In3GaBi4 in P-43m by PET-OMat-S (machine-learned potential) -> isotropic aggregate VP 2.691 km/s, aggregate shear-wave velocity VS 1.393 km/s, θD^el 137.2 K
PbGe in P63/mmc, at 4.5 GPa by GGA-PBE -> atomic volume 25 Å³ per atom
AgClInP in P3m1, +4.5% equibiaxial strain in (10-10), other strain components zero by revPBE (remark: without LO-TO splitting) -> highest-frequency Γ mode without LO–TO splitting 288 cm^-1
Na3PS2Se2 in Cc, Cc configuration by LAK (remark: doubtful: the cells may differ in a second way, such as a distortion that only some of them made, so their differences needn't come from the stated change) -> hole effective mass (harmonic mean over directions) 0.875 m_0
SSeW, two-dimensional (2D) nanosheet, biaxial strain ε∥ = -0.8% by GGA-PBEsol -> total energy per atom referenced to zero strain 2.162 meV per atom, average in-plane stress (tensile positive) -1.395 N/m
Mn2TeO6 in P42/mnm, -3% uniaxial strain along [110], other dimensions held by MACE-MPA-0 (machine-learned potential) -> total energy per atom referenced to zero strain 7.683 meV per atom, uniaxial tensile stress (negative in compression) -7.105 GPa
AlN4Sc3 in C2/m by revTPSS -> atomic volume 11 Å³ per atom
BaCaSb4O12 in P-31m, -1.6% biaxial strain in the (0001) plane by GGA-PBEsol -> total energy per atom referenced to zero strain 6.914 meV per atom, average of the two in-plane principal stresses (tension taken as positive) -4.582 GPa
Cs2TlMnCl6 in Fm-3m by revPBE (remark: doubtful: it includes the strain energy of another functional's geometry) -> formation energy per atom -1.4 eV atom⁻¹
CoRuSi8Ti2 in P2/m by GGA-PBE -> Ti-site bond length averaged over the 8 nearest neighbours 2.663 Å
LaLuO6Y2 in P3m1, biaxially strained by -2.25% in the (0001) plane by HSE06@PBE -> computed minimum direct energy gap 6.225 eV
GeO4Zr in Pmmm by GGA-PBE (remark: without LO-TO splitting) -> highest-frequency Γ mode without LO–TO splitting 833 cm^-1 [experiment: GeO4Zr (I41/a): highest zone-centre phonon 802 cm⁻¹ (powder, Raman spectroscopy)]